First-principles data

[r2SCAN+rVV10] Mo2VNb [P4/mmm, No. 123]: volume = 15.6 Å³/atom
[PBEsol] silver zinc phosphate [I-4, No. 82], +1.6% (001) biaxial strain: volume = 14.1 Å³/atom [observed: unstrained AgZnPO4 (P21/c): volume = 14.08 Å³/atom (296 K, diffraction)]
[GFN1-xTB (tight binding)] ordered Ge0.375Si0.625 [I-42m, No. 121]: volume = 22.8 Å³/atom
[r²SCAN] RuTa3N4 [P-3m1, No. 164]: volume = 10.6 Å³/atom
[r²SCAN] cubic CdO2 [Pa-3]: volume = 12.6 Å³/atom
[HSE03] ordered Mg0.25Cd0.75S0.75Se0.25 [P3m1, No. 156], pressurized to 4 GPa: volume = 24.1 Å³/atom
[HISS] GaNiV4 [Cmmm, No. 65]: volume = 12.8 Å³/atom
[HSE06] WV [Fd-3m, No. 227]: volume = 14.4 Å³/atom
[r²SCAN] SnIn5Sb3Te [P1, No. 1]: volume = 35.8 Å³/atom
[TM] BaGeP2Se8 [C2/m, No. 12]: volume = 25.1 Å³/atom
[PBEsol] Hf3VC4 [Pm-3m]: volume = 11.4 Å³/atom
[PBEsol] Hf4O [Pm-3m, No. 221]: volume = 17.6 Å³/atom
[PET-MAD-S 1.6 (machine-learned potential)] B4P2AsSb [R3m, No. 160], pressurized to 3 GPa: volume = 13.4 Å³/atom
[PBEsol] Pd3Cu3V2 [C222, No. 21] (remark: not the ground state): volume = 13.0 Å³/atom
[PET-MAD-S 1.6 (machine-learned potential)] ordered Ga0.75Al0.25Sb0.25As0.75 [Amm2, No. 38]: volume = 24.3 Å³/atom
[GAM] arsenopyrite-type iridium pernitride, uniaxial [100] strain of +1.5%: volume = 9.5 Å³/atom
[PBEsol+D3(BJ)] alpha-magnesium sesquicarbide: volume = 12.2 Å³/atom
[PBEsol] IrTa8 [I4/mmm, No. 139]: volume = 17.1 Å³/atom
[rev-vdW-DF2] Ta5Zr [Cmmm]: volume = 18.6 Å³/atom
[rVV10] Nb4CN3 [Pm, No. 6]: volume = 12.5 Å³/atom
[WC] Bi2SrO6 [P-31m, No. 162]: volume = 16.5 Å³/atom [observed: volume = 15.77 Å³/atom (diffraction)]
[HSE06] barium zirconate [R-3, No. 148]: volume = 16.3 Å³/atom [observed: BaZrO3 (Pm-3m): volume = 14.73 Å³/atom (diffraction)]
[LDA] ordered Cs1.5K0.5AuAs0.5P0.5 [Pm, No. 6]: volume = 31.2 Å³/atom
[LDA] La3SbBiAs [C2/c, No. 15], pressurized to 0.5 GPa: volume = 31.5 Å³/atom
[TM] MgSrSb [I4/mmm, No. 139]: volume = 28.9 Å³/atom
[PBEsol] SrLi2GeS2Se2 [C2]: volume = 21.9 Å³/atom
[r²SCAN] hcp ruthenium, uniaxial [11-20] strain of -3%: volume = 13.3 Å³/atom [observed: unstrained Ru (P63/mmc): volume = 13.57 Å³/atom (diffraction)]
[OFR2] RuMo3Nb4 [Pmmm, No. 47]: volume = 16.2 Å³/atom
[HSE06] BaGeAs2O8 [C2/m, No. 12]: volume = 14.2 Å³/atom
[PET-OMat-S (machine-learned potential)] CaGe2Te3 [Immm, No. 71]: volume = 29.4 Å³/atom
[PET-OMat-S (machine-learned potential)] ordered ZrIn0.5Ga0.5 [P4/mmm, No. 123]: volume = 20.5 Å³/atom
[optPBE-vdW] MgLa2SnO6 [R-3]: volume = 13.3 Å³/atom